crystal	symmetry	case	functional	remark	result	experiment
hexagonal Cd₂AsI	P-6m2, #187	-	r2SCAN	-	average volume per atom 27.4 Å³ per atom	-
SrCaTi2O6	I-42m	-0.8% biaxial strain in the (001) plane	PBEsol	-	strain energy per atom 1.573 meV atom⁻¹; half-trace of the in-plane stress tensor (compression negative) -2.603 GPa	-
rhombohedral NaNbO₃	R3m, #160	biaxial ε_∥ = -0.75%, (0001) plane	SevenNet-0 (machine-learned potential)	-	average volume per atom 13.0 Å³ per atom	unstrained NaNbO3 (Pbcm): volume 11.88 Å³/atom (diffraction)
orthorhombic Ag₂CdTl	Pmm2, #25	-	PBE	-	cell parameter a 3.281 Å; lattice parameter b 4.861 Å; unit-cell parameter c 5.373 Å; density 10.32 g/cm3; mean nearest-neighbour distance 3.006 Å	-
forsterite (Mg2SiO4)	Pnma	+1.5% uniaxial strain along [100]	PET-MAD-S 1.6 (machine-learned potential)	-	average volume per atom 10.4 Å³ per atom	unstrained Mg2SiO4 (Pnma): volume 10.37 Å³/atom (diffraction)
KBeSb	P63mc	-	PET-OMat-S (machine-learned potential)	-	average volume per atom 31.2 Å³ per atom	-
trigonal MnFePd	P3m1, #156	-	LDA	-	density 10.51 g/cm3; mean nearest-neighbour distance 2.380 Å; cell parameter a 2.534 Å; unit-cell parameter c 6.171 Å; average Pd-site bond length (12 nearest neighbors) 2.586 Å	-
SnSe₂	-	2D sheet, cell parameters taken from SnS₂	LDA	-	electron affinity χ 5.12 eV	-
β-GaS	P6₃/mmc, #194	initial symmetry P63/mmc	PBE+D3(BJ)	-	computed band gap E_g 1.55 eV	band gap 2.55 eV (derivative of transmittance and reflectance spectra)
cubic Cs₂PtAuO₆	Fm-3m, #225	cell parameters taken from Cs₂PtAuF₆	revPBE	-	computed band gap E_g 0.00 eV	-
monoclinic NbW₃S₇Se	Pm, #6	biaxial ε_∥ = -2%, (001) plane	LDA	doubtful: the average over energy may be far from the value at the Fermi level itself, and can even change the other way	density of states N(E) averaged over approximately E_F ± 0.4 eV 0.244 states/eV per atom	-
Ti3CN2	P-3m1	+1.5% shear strain between [0001] and [11-20]	PET-OMAD-S (machine-learned potential)	-	strain energy per atom 1.342 meV atom⁻¹; σ_shear 3.007 GPa	-
Ni	-	P = 4.5 GPa	LDA	-	density of states N(E) averaged over approximately E_F ± 0.2 eV 1.611 states/eV per atom; average v_F 2.926 10⁵ m/s; spin polarization around the Fermi energy -79.09 %; maximum local spin moment 0.604 μ_B; enthalpy referenced to the hcp (A3) phase -21.94 meV atom⁻¹	Ni (fcc, Fm-3m) at ambient pressure: ordered moment 0.6 μB (for Ni, 0 K, neutron diffraction)
In3GaSe4	P3m1	+3.6% shear strain between [1-100] and [0001]	HSE06@PBE	-	computed E_g (direct) 0.936 eV	-
TiCu3Al8	C222	-	EAM (force field)	doubtful: it relaxed to a cell whose proportions differ from the given one's by over 8%; without LO-TO splitting	highest optical phonon frequency at Γ 322 cm⁻¹	-
rutile TaO₂	-	-	CHGNet 0.3.0 (machine-learned potential)	-	average volume per atom 12.0 Å³ per atom	TaO2 (I41/a): volume 11.31 Å³/atom (diffraction)
hexagonal Mn₃Sn	P6₃/mmc, #194	-	PBEsol	-	enthalpy of formation 0.10 eV atom⁻¹	-
Cd4S3Te	P3m1	-	MACE-MPA-0 (machine-learned potential)	-	average volume per atom 28.8 Å³ per atom	-
rhombohedral HfZrCN	R3m, #160	-	r2SCAN	-	density of states N(E) averaged over approximately E_F ± 0.2 eV 0.225 states/eV per atom; average v_F 8.969 10⁵ m/s	-
cubic SrHfMoO₆	F-43m, #216	-	PBE	-	enthalpy of formation -2.75 eV atom⁻¹	-
AlTiO3	P3m1	-	PBE+D3(BJ)	-	maximum local spin moment 0.814 μ_B	-
tetragonal OsO₂	P4₂/mnm, #136	-	PBEsol	-	average volume per atom 10.6 Å³ per atom	volume 10.75 Å³/atom (diffraction)
monoclinic ordered In₀.₂₅Ga₀.₇₅N	Cm, #8	+3% biaxial strain parallel to (100), zero out-of-plane strain	PBEsol	-	strain energy per atom 26.56 meV atom⁻¹; half-trace of the in-plane stress tensor (compression negative) 10.72 GPa	-
monoclinic Hf₃SiO₈	P2/m, #10	P = 3 GPa	LAK	-	average electron effective mass 0.68 mₑ	-